DFT results

- delafossite silver indium oxide: revTPSS lattice parameter along the a axis 3.288 Å, cell parameter along the c axis 19.009 Å; vs measured: a = 3.277, c = 18.878 Å (diffraction)
- HgCr$_{2}$S$_{4}$ (mercury thiochromite) in No. 227: revPBE lattice parameter along the a axis 10.419 Å; vs measured: a = 10.235 Å (spinel)
- galena (lead sulphide) in No. 225: DFT (LDA) incompressibility 64 GPa; vs measured: bulk modulus 52.9 GPa
- rutile iridium dioxide: PBE+D3 lattice parameter along the a axis 4.503 Å, cell parameter along the c axis 3.172 Å; vs measured: a = 4.49, c = 3.14 Å (rutile)
- NaClO$_{3}$ (sodium chlorate) in No. 198: vdW-DF-cx isotropic shear modulus 14.0 GPa, isotropic Young's modulus 35.3 GPa, polycrystalline Poisson's ratio ν 0.261, C$_{11}$ 49.2 GPa, C$_{12}$ 12.3 GPa, C$_{13}$ 12.3 GPa; vs measured: shear modulus 13.8 GPa (cubic, 298 K, Hill average of single-crystal constants, ultrasonic pulse), Poisson's ratio 0.271 (cubic, 298 K, Hill average of single-crystal constants, ultrasonic pulse), C11 48.9 GPa (single crystal, 299 K), C12 14.2 GPa (cubic, single crystal, 298 K)
- columbite calcium metaniobate, on the r2SCAN structure: PBE0 calculated band gap E$_{g}$ 6.11 eV
- alamosite (lead(II) metasilicate): rVV10 lattice parameter along the a axis 11.260 Å, unit-cell edge length b 7.097 Å, cell parameter along the c axis 13.091 Å, β angle 119.32 deg; vs measured: a = 11.195, b = 7.037 Å (single crystal, single-crystal X-ray diffraction, on the paper's own axes)
- NiB in Cmcm: PET-OMATPES (a learned potential that was trained on r2SCAN), at its own relaxed structure and not DFT's mean atomic volume 7.9 Å³/atom; vs measured: volume 8.02 Å³/atom (diffraction)